COTe [R3m]; DD-RSH-CAM; calculated minimum direct energy gap: 5.378 eV
Rb$_{2}$GeBr$_{3}$Cl$_{2}$I [Cm]; HSE06 (remark: doubtful: it includes the strain energy of another functional's geometry); E$_{form}$: -1.24 eV atom⁻¹
Fe$_{7}$Pt [I4/mmm]; PBEsol; E$_{form}$: -0.02 eV atom⁻¹
Mg$_{2}$Zn$_{2}$STe$_{3}$ [R3m]; PBEsol; mean atomic volume: 28.0 Å³/atom
La5PSb4 [I4/mmm]; PET-OMat-S (machine-learned potential) (remark: without LO-TO splitting); highest optical phonon frequency at Γ: 225 1/cm
Zr$_{2}$OsSi$_{2}$ [C2/m]; HSE03; calculated band gap E$_{g}$: 0.00 eV
Co3Se2 [Cmcm]; PET-OMat-S (machine-learned potential); E$_{form}$: -0.05 eV atom⁻¹
3R-indium zinc sulfide; revTPSS; calculated band gap E$_{g}$: 0.39 eV; vs observed: band gap 2.86 eV (300 K, direct, allowed, optical)
BeCd$_{3}$Zn$_{6}$S$_{10}$ [Pm]; HSE06; E$_{form}$: -0.86 eV atom⁻¹
AgScPt2Ga2 [P-3m1]; PET-MAD-S 1.6 (machine-learned potential); E$_{form}$: -0.77 eV atom⁻¹
CaCdCu4O6 [Pmm2], on the lattice of SrCaCu4O6; WC; calculated band gap E$_{g}$: 0.00 eV
Pd$_{6}$AuCu [P4/mmm], -2.4% uniaxial strain along [001]; r2SCAN; mean atomic volume: 14.8 Å³/atom
LaPdPtGe2 [F222], F222 order; PBEsol; DOS within ~0.4 eV of E$_{F}$: 0.617 states/eV per atom
GdAlH6 [R-3m]; TASK; highest spin magnetic moment among all atomic sites: 6.753 μB
MnGeO3 [C2/c], spins alternating (001) planes; B1WC; calculated minimum direct energy gap: 2.305 eV; highest spin magnetic moment among all atomic sites: 4.549 μB; vs observed: MnGeO3 (C2/c): ordered moment 4.29 μB (for Mn, 4 K, neutron powder diffraction)
Ru3Ga [Pm-3m]; SevenNet-0 (machine-learned potential); VRH shear modulus G: 17.42 GPa; E$_{VRH}$: 51.09 GPa; elastic constant C$_{11}$: 275.1 GPa; elastic constant C$_{12}$: 244.2 GPa; elastic constant C$_{44}$: 18.86 GPa; isotropic Poisson ratio (VRH): 0.467
Sr$_{2}$AuHg$_{3}$ [Imm2]; r2SCAN; E$_{form}$: -0.61 eV atom⁻¹
orthorhombic WTiMo2Te8 [Imm2], -1.2% [010] uniaxial strain; r²SCAN+rVV10; distance from Mo to its farthest first-shell neighbor: 2.736 Å; average lateral strain: 0.131 %
CaMg6Lu [P-6m2]; PBEsol (remark: without LO-TO splitting); highest optical phonon frequency at Γ: 244 1/cm
RbIn$_{2}$TlSe$_{4}$ [P$\bar{6}$m2]; PET-OMAD-S (machine-learned potential); elastic constant C$_{44}$: 18.08 GPa; isotropic Poisson ratio (VRH): 0.313; longitudinal acoustic velocity (polycrystalline average): 3.195 km/s; polycrystalline shear wave velocity: 1.667 km/s; θ$_{D}$ from the mean sound velocity: 184.7 K
CaGa$_{4}$O$_{7}$ [C2/c], +4.5% shear strain between [100] and [010]; r2SCAN; mean nearest-neighbor separation: 1.872 Å; shortest O–neighbor distance in the first coordination shell: 1.806 Å; distance from O to its farthest first-shell neighbor: 1.894 Å
Cd$_{2}$InVAs$_{4}$ [I$\bar{4}$], +1.5% biaxial strain in the (001) plane; HSE03 (remark: doubtful: the k-points may have missed a band edge, or a crossing of bands); calculated minimum direct energy gap: 0.836 eV
BeHg$_{2}$ZnTe$_{4}$ [R3m]; r2SCAN; E$_{form}$: -0.29 eV atom⁻¹
vanadium digermanide [P6$_{2}$22], +2% biaxial strain in the (0001) plane; LDA; calculated band gap E$_{g}$: 0.00 eV